Simulation summary

compound; space group; system; method; remark; result; expt.
ZnO; F-43m; (110) surface, 9.8 Å film; PBE; -; surface energy 0.87 J/m²; -
GeHfO4(010) slab; P21/m; 7.8 Å slab; PBEsol; -; electron affinity 3.39 eV; -
CsI; Fm-3m; (001) surface, 3.8 Å film; LDA; -; calculated smallest direct gap 4.526 eV; bulk CsI (B2 (CsCl-type), Pm-3m): band gap = 6.3 eV
RuNiGe2; P21/m; (001) surface, 18.9 Å film; PBEsol; -; surface energy 1.78 J/m²; -
ZnCdSn2O6; R3; -; MACE-MPA-0 (machine-learned potential); -; bulk modulus 129 GPa; -
Ga2AlSb3; Imm2; (010) surface, 13.0 Å film; PBEsol; -; electron affinity 4.13 eV; -
Ge3SSeTe; P3m1; neutral vacancy on the selenium sublattice, 24-atom cell, chemical potentials of the pure elements; PBE; doubtful: it includes the strain energy of another functional's geometry; formation energy 1.77 eV; -
TiSi2; P21/m; -; MACE-MPA-0 (machine-learned potential); -; volume 14.3 Å³ per atom; TiSi2 (Fddd): volume = 14.14 Å³/atom (diffraction)
Sn4P4I3Br; Cm; -; PBE0@PBE; -; calculated band gap 1.55 eV; -
CoPtNi(010) slab; Imm2; 3.6 Å slab; EAM (force field); -; surface energy 2.55 J/m²; -
ordered Ga0.5Al0.5As; Cm; -; PBEsol; -; formation energy -0.37 eV per atom; -
Ti2CN(10-10) slab; R-3m; 4.3 Å slab; PBEsol; -; "mean distance to the nearest neighbour 1.963 Å; distance between the film's outermost nuclei 3.905 Å; shortest distance between two atoms 1.848 Å"; -